According to r2SCAN, Ba8Al (I4/mmm) has a net spin moment of 0.00 Bohr magnetons per atom. According to r2SCAN+rVV10, SnBi3 (Pmmn) has an interband imaginary permittivity ε″ at 0.5 eV of 82, an interband imaginary permittivity ε″ at 0.75 eV of 51, an interband imaginary permittivity ε″ at 1 eV of 30, an interband imaginary permittivity ε″ at 1.25 eV of 36, an interband imaginary permittivity ε″ at 1.5 eV of 54 and an interband imaginary permittivity ε″ at 2 eV of 31. At the r2SCAN level, Zr12AuIn3 (P4/mmm) shows a NN Zr–Au separation of 3.10 angstrom, a nearest-neighbour spacing d(Zr–Zr) of 3.10 angstrom and a NN Zr–In separation of 3.14 angstrom. According to r2SCAN, Ba7Sr5 (C2/m) has an average net Bader charge per Ba atom of 0.18 e and an average net Bader charge per Sr atom of -0.25 e. According to r2SCAN+U, K2Fe(HPO4)(H2PO4)F2 (P21) has a principal component of the electric field gradient at the iron site of 1.14 ×10²¹ V/m² and an EFG asymmetry parameter η at the Fe site of 0.61. According to r2SCAN, Hf2VCo3 (R-3m) has a Bader volume averaged over Hf sites of 13.6 Å³, a Bader volume averaged over V sites of 11.1 Å³ and a Bader volume averaged over Co sites of 14.8 Å³. According to r2SCAN+rVV10, PbICl (Pnma) has a Bader volume averaged over Pb sites of 23.9 Å³, a Bader volume averaged over I sites of 40.5 Å³ and a Bader volume averaged over Cl sites of 25.9 Å³. At the r2SCAN level, thallium hexafluorophosphate (R-3m) shows a cell volume per atom of 14.9 Å³/atom. Experimentally, TlPF6 (Pa-3) has a volume of 15.64 Å³/atom (diffraction). According to r2SCAN, Pb2Al2Si2O9 (Pbcn) has a calculated electronic band gap of 3.14 eV. According to r2SCAN, Nb2PdPt (Cmmm) has an elastic tensor component C11 of 402 GPa, an elastic tensor component C12 of 164 GPa, an elastic tensor component C13 of 99.9 GPa, an elastic tensor component C22 of 379 GPa, an elastic tensor component C23 of 161 GPa and an elastic tensor component C33 of 415 GPa. According to r2SCAN, BaZn2F6 (P-31m) has an enthalpy of formation of -3.12 eV atom⁻¹. At the r2SCAN+rVV10 level, Ra2CdSb2 (Ibam) shows a NN Cd–Sb separation of 2.93 angstrom and a NN Ra–Cd separation of 3.55 angstrom.